First-principles data

Al2 Cu3(0 0 1) slab (C2/m, monoclinic), 10.3 Å film; LDA; vacuum work function 4.66 eV
Bi1 Sb3 Se1 Te5 (Cm, monoclinic), Sn substitutional on Bi (Sn_Bi), 1 in 4; PBE+D3(BJ); lattice parameter along the a axis 7.346 Å; cell parameter along the b axis 4.241 Å; c 19.90 Å; mean dopant–neighbour distance over the 6 closest atoms 3.095 Å; volumetric strain based on volume per atom -0.860 %
2H-SiC (P63mc, hexagonal), P substitutional on Si (P_Si), under -0.75% of biaxial strain in the (0001) plane, 1 in 18; GGA-PBEsol; substitution energy E_sub 2.18 eV
C8 Rb1 (P6/mmm, hexagonal); MACE-MPA-0 (machine-learned potential) (remark: without LO-TO splitting); highest Γ-point phonon frequency 1356 cm^-1 [observed: C8 Rb1 (Fddd): highest zone-centre phonon = 1490 cm⁻¹ (4 K, Raman)]
hexagonal RhB, neutral interstitial C atom (C_i), 32-atom cell, B-rich; GGA-PBEsol; E_form 4.74 eV
B4 Hf1 Mg1 (Pmmm, orthorhombic), Li substitutional on Mg (Li_Mg), 1 in 4; GGA-PBEsol; substitution energy E_sub 0.34 eV
Br1 Cl1 Cu2(0 1 0) slab (Pmc21, orthorhombic), 6.6 Å film; GGA-PBEsol; surface formation energy 0.02 J/m²
Ag2 Si2 Sr1 (I4/mmm, tetragonal), neutral Ag antisite on the Si site (Ag_Si), 25-atom cell, from the pure elements; r²SCAN+SOC (remark: doubtful: it includes the strain energy of another functional's geometry); E_form 0.69 eV
Al2 Nb1 Ru4 Ti1 (R-3m, rhombohedral), Zn substitutional on Al (Zn_Al), 1 in 8; GGA-PBEsol; substitution energy E_sub 1.75 eV
N8 Ta1 W7 (Pm, monoclinic), neutral W-site vacancy (V_W) (site 2 of 7), 32-atom cell, from the pure elements; GGA-PBEsol; E_form -2.09 eV
Hf2 N7 Ti5 (C2/m, monoclinic), C substitutional on N (C_N) (site 4 of 4), 7.14% C; r²SCAN; lattice parameter along the a axis 13.42 Å; cell parameter along the b axis 3.069 Å; c 7.523 Å; mean dopant–neighbour distance over the 6 closest atoms 2.134 Å; volumetric strain based on volume per atom 0.448 %
Cd1 Mg2 O4 Zn1(0 1 0) slab (Cm, monoclinic), 6.7 Å film; r²SCAN; ionization potential (IP) 5.95 eV
Hg1 Mn1 O3 (Pm-3m, cubic); PBE+U; largest local spin magnetic moment μ_spin 2.955 μB
B2 La3 N3 Ni2(1 0 0) slab (I4/mmm, tetragonal), 5.6 Å film; GGA-PBEsol; surface formation energy 1.73 J/m²
Al3 As5 In2(11-20) slab (R3m, rhombohedral), 6.2 Å film; GGA-PBEsol; ionization potential (IP) 5.20 eV
Co2 Ni1 Pt3(1 0 0) slab (C2/m, monoclinic), 13.1 Å film; GGA-PBEsol; density of electronic states g(E) within roughly 0.2 eV on either side of the Fermi level 1.248 states/eV per atom; near-EF spin polarization -65.65 %; largest local spin magnetic moment μ_spin 1.965 μB